DFT results

Task: estimate the HSE06@PBE result for ordered Ga$_{0.5}$Al$_{0.5}$N (space group P3m1) (under biaxial strain of -0.75% in the (11-20) plane).
Answer: calculated smallest direct gap 4.059 eV

Task: estimate the LDA result for ordered NiGe$_{0.25}$Si$_{0.75}$ (space group R3) (under uniaxial strain of +2.4% in the [1-100] direction, other dimensions fixed).
Answer: mean distance to the nearest neighbour 2.358 Å, shortest distance from Si to its first shell of neighbours 2.334 Å and longest distance from Si to its first shell of neighbours 2.834 Å

Task: estimate the PBEsol result for TaNb$_2$MoCo$_8$ (space group R3m) ((0001) plane strained biaxially by +2%, remaining dimensions unchanged).
Answer: calculated band gap 0.00 eV

Q: What does PBEsol+SOC give for CsCl-type ThBi (keeping the ThSb lattice)?
A: The density of states within about 0.2 eV of the Fermi level is 1.051 states/eV per atom and the mean Fermi velocity is 3.565 10⁵ m/s.

Q: What does PET-OMAD-S (machine-learned potential) give for PdAgCuSb (space group P3m1)?
A: The bulk modulus is 98 GPa.

Task: estimate the PBE result for cubic SrZrO$_3$ (under biaxial strain of +3% in the (111) plane).
Answer: volume 15.0 Å³ per atom
When unstrained SrZrO3 (Pnma) is measured, the volume is 13.79 Å³/atom (diffraction).

Q: What does r2SCAN+rVV10 give for ordered GaAs$_{0.5}$Sb$_{0.5}$ (space group R3m) (uniaxial [0001] strain of +3%)?
A: The density of states within about 0.2 eV of the Fermi level is 0.017 states/eV per atom.

Task: estimate the PBEsol result for anti-K2NiF4-type Ca$_4$Bi$_2$O (uniaxial [001] strain of -1.5%) (remark: doubtful).
Answer: static dielectric constant 25.6

Q: What does PET-OMat-S (machine-learned potential) give for ScNbGe$_2$ (space group Amm2)?
A: The lowest optical phonon at the zone centre (negative if imaginary) is 51.39 cm⁻¹.

Q: What does PBE give for ZrSi (space group Fm-3m) (keeping the ZrAs lattice)?
A: The density of states within about 0.2 eV of the Fermi level is 0.259 states/eV per atom, the mean Fermi velocity is 4.288 10⁵ m/s, the shear modulus (Hill average) is 42.90 GPa, the Young's modulus (Hill average) is 112.2 GPa, the elastic constant C11 is 225.6 GPa and the elastic constant C12 is 32.65 GPa.

Q: What does PBE give for Li$_2$AuAgZn$_2$ (space group P-6m2)?
A: The lattice constant a is 4.551 Å, the lattice constant c is 5.409 Å, the density is 7.694 g/cm³ and the mean distance to the nearest neighbour is 2.635 Å.

Task: estimate the r2SCAN+D3(BJ) result for LiAg$_2$H$_6$ (space group P321) (under biaxial strain of +3% in the (10-10) plane).
Answer: density of states within about 0.2 eV of the Fermi level 0.113 states/eV per atom